Compound; Space group; System; Method; Remark; Result; experimental value
monoclinic Mn(HCO₃)₂; P2₁/c; -; r2SCAN+U+rVV10; -; "highest magnetic moment on any atom 4.23 μ_B; magnetisation μ0M 0.00 T; energy by which FM order is favored over the best competing order -8 meV per magnetic atom"; -
wurtzite AlN; -; -; DFT-HSE06; -; "calculated direct gap Eg^dir 5.62 eV; density ρ 3.28 g cm⁻³; decomposition energy ΔEd (compound minus competing phases) -1506 meV atom⁻¹"; band gap 6.28 eV, density 3.26 g/cm³ (point group 6mm)
L10 FePd; P4/mmm; -; DFT-PBE; -; "highest magnetic moment on any atom 3.00 μ_B; magnetisation μ0M 1.38 T; absolute DOS spin polarization at EF 60 %; energy by which FM order is favored over the best competing order 79 meV per magnetic atom"; "ordered moment 3.01 μB (for Fe, extrapolated from room temperature to 0 K, by neutron diffraction); FePd (L1_0, P4/mmm): saturation magnetisation 1.382 T (298 K)"
tetragonal ClCs₄I₃; P4/mmm; -; r2SCAN+rVV10; -; average volume per atom 43 Å³ per atom; -
monoclinic O₂Ta; P2₁/c; compare: mixture; PBE against the same mixture; -; formation energy from competing phases (GGA-PBE) 44 meV atom⁻¹; -
orthorhombic MnNi₂O₄; Imma; -; DFT-r2SCAN; -; calculated band gap 0.0 eV; -
NaCrTe2; R-3m; -; DFT-r2SCAN; -; "density ρ 5.19 g cm⁻³; decomposition energy ΔEd (compound minus competing phases) 12 meV atom⁻¹; energy of cohesion 3.03 eV atom⁻¹"; -
tetragonal SeSiZr; P4/nmm; -; DFT-PBE; -; "density ρ 5.81 g cm⁻³; decomposition energy ΔEd (compound minus competing phases) -81 meV atom⁻¹; energy of cohesion 5.55 eV atom⁻¹; density of states at the Fermi level 0.09 per eV per atom"; density 5.98 g/cm³ (tetragonal, X-ray density)
rhombohedral ClLuO; R-3m; -; an optimally tuned hybrid (PBE-based, with a spin-orbit correction); -; calculated direct–fundamental bandgap difference (optimally tuned hybrid functional) 0.23 eV; -
hexagonal B₃Ce₂Ir₆; P-6m2; -; DFT-PBE; -; "density ρ 15.34 g cm⁻³; decomposition energy ΔEd (compound minus competing phases) -2 meV atom⁻¹; energy of cohesion 7.17 eV atom⁻¹; density of states at the Fermi level 0.69 per eV per atom"; -
orthorhombic MnNaO₂; Cmmm; -; a study of an altermagnet's splitting in HSE06 (with r2SCAN's k-mesh correction); from a coarse k-mesh; average altermagnetic splitting ⟨ΔE⟩ from HSE06 0.062 eV; -
hexagonal Mn₂O₆W; P6₃22; -; r2SCAN+rVV10; -; "density ρ 6.53 g cm⁻³; decomposition energy ΔEd (compound minus competing phases) 96 meV atom⁻¹; energy of cohesion 5.76 eV atom⁻¹"; -
tetragonal CaN₂Ti; P4/nmm; -; DFT-r2SCAN; -; "density ρ 3.58 g cm⁻³; decomposition energy ΔEd (compound minus competing phases) -92 meV atom⁻¹; energy of cohesion 5.73 eV atom⁻¹"; -
orthorhombic CdPbSr; Pnma; -; DFT-r2SCAN; -; magnetic moment 0.0 Bohr magnetons per atom; -
trigonal BaO₆TeTi; P312; -; DFT-r2SCAN; -; bulk modulus K 97 GPa; -
monoclinic At₂ClI; Pm; -; r2SCAN+rVV10; -; density ρ 5.93 g cm⁻³; -
orthorhombic K₃LaSb₂; Ibam; -; a learned potential, which relaxed it where DFT didn't; -; "MLIP-relaxed volume 44.35 Å³ per atom; formation energy (MLIP relaxation, no DFT) -0.707 eV atom⁻¹; ΔE_hull from MLFF-only structural relaxation 97 meV atom⁻¹"; -
tetragonal O₄ThTi; I4₁/amd; -; G₀W₀@r2SCAN; -; calculated minimum direct gap minus fundamental gap from G0W0, excluding exciton binding 0.24 eV; -
PdH; Fm-3m; -; DFT-PBEsol; -; "density ρ 10.57 g cm⁻³; density of states at the Fermi level 0.23 per eV per atom"; -
LaGdPdTe3; Cmcm; -; DFT-r2SCAN; -; magnetic moment 1.2 Bohr magnetons per atom; -
orthorhombic FeNaO₂; Pna2₁; -; r2SCAN+rVV10; -; "highest magnetic moment on any atom 3.52 μ_B; magnetisation μ0M 0.00 T; energy by which FM order is favored over the best competing order -414 meV per magnetic atom"; "ordered moment 4.2 μB (β, for Fe, 290 K); FeNaO2 (R-3m): saturation moment per atom 1.25 μB (in a saturating field, pulsed-field magnetization to 25 T)"
LiSrF3; Pm-3m; -; r2SCAN+rVV10; -; E_form -3.8 eV atom⁻¹; -
tetragonal HfIn₅Ti₄; P4/m; -; DFT-PBEsol; -; average volume per atom 19 Å³ per atom; -
tetragonal MnPd₂Sb₂Ti; I-42d; -; DFT-PBE; -; average volume per atom 20 Å³ per atom; -
tetragonal Mn₂P₂Rh; P-4m2; -; DFT-r2SCAN; -; average volume per atom 14 Å³ per atom; -
trigonal Cd₂I₆Sr; P-3m1; -; DFT-r2SCAN; -; "density ρ 4.83 g cm⁻³; decomposition energy ΔEd (compound minus competing phases) 26 meV atom⁻¹; energy of cohesion 2.39 eV atom⁻¹"; -
orthorhombic CdPd₂Sr₂; Immm; -; DFT-r2SCAN; -; bulk modulus K 55 GPa; -
tetragonal Br₂Cu; I-4; -; rev-vdW-DF2; -; average volume per atom 29 Å³ per atom; Br2Cu (C2/m): volume 25.58 Å³/atom (293 K, diffraction)
K2SnAs2S6; P-3; -; an optimally tuned hybrid (PBE-based); -; "tuned fraction of short-range exact exchange 24.9 %; Wannier spread Ω of the orbital used for tuning 2.34 Å²"; -
monoclinic GeKO₅Os; C2/c; -; DFT-r2SCAN; -; E_form -1.5 eV atom⁻¹; -
Mg2Ru; I4/mmm; -; DFT-r2SCAN; -; magnetic moment 0.0 Bohr magnetons per atom; -
orthorhombic C₂N₂O₂Sr; Fdd2; -; DFT-HSE06; -; calculated band gap 6.4 eV; -